Simulation summary

crystal, space group, system, functional, remark, result, experiment
tetragonal GeSSe, "P4/mbm, tetragonal", -, LAK, -, density of states within about 0.4 eV of the Fermi level 0.055 states/eV per atom, -
rock salt SeY, -, under 4.5 GPa pressure, r2SCAN meta-GGA, -, volume 22.8 Å³/atom, SeY (Fm-3m) at ambient pressure: volume 23.76 Å³/atom (diffraction)
triclinic GeSe3Tl2, "P-1, triclinic", under biaxial strain of -0.75% in the (001) plane, DFT (PBEsol), -, "hole mass (harmonic mean over directions) 0.550 m_e; energy relative to the unstrained cell 0.407 meV/atom; mean in-plane stress, positive in tension -0.245 GPa", -
monoclinic Ag3C6CsK2, "C2/m, monoclinic", fixed RbK2Ag3C6 cell, evGW@r²SCAN, -, computed smallest direct gap 5.013 eV, -
ScMn3S4, R-3m, -, AM05, -, net moment 0.00 μB/atom, -
cubic Ba2CrNbO6, "Fm-3m, cubic", -1.6% uniaxial strain parallel to [111], DFT (PBEsol), not the ground state, net moment 0.30 μB/atom, -
cubic GaNiPtTi, "F-43m, cubic", -, AM05, -, volume 13.7 Å³/atom, -
orthorhombic ordered HgS0.25Se0.75, "Pmm2, orthorhombic", -, DFT (PBEsol), -, bulk modulus 53 GPa, -
rhombohedral Cu4MgSn2Sr, "R-3m, rhombohedral", -, WC, doubtful: it includes the strain energy of another functional's geometry, energy of formation -0.13 eV/atom, -
VPtSe4, C2/m, -, HSE06 hybrid DFT, -, largest spin moment on one atom 1.814 μB, -
cubic Ca2NiO4, "Fd-3m, cubic", fixed Sr2NiO4 cell, PBEsol+U, -, net moment 0.57 μB/atom, -
cubic GeMg2Se4, "Fd-3m, cubic", under biaxial strain of +1.5% in the (001) plane, LC-ωPBE, doubtful: the cell may not be fully relaxed, "mean in-plane stress, positive in tension 1.075 GPa", -
rhombohedral Se8SnTl4, "R3m, rhombohedral", -, PET-MAD-S 1.6 (machine-learned potential), without LO-TO splitting, top optical phonon 195 cm-1, -
monoclinic Al2Cu3GaSe6, "C2, monoclinic", -, GAM, doubtful: it includes the strain energy of another functional's geometry, energy of formation -0.17 eV/atom, -
monoclinic CuRuSr2Zn6, "C2/m, monoclinic", -, HSE06 hybrid DFT, -, volume 21.3 Å³/atom, -
orthorhombic Rh5Sn3, "Cmmm, orthorhombic", under biaxial strain of -1.2% in the (001) plane, WC, -, computed band gap 0.00 eV, -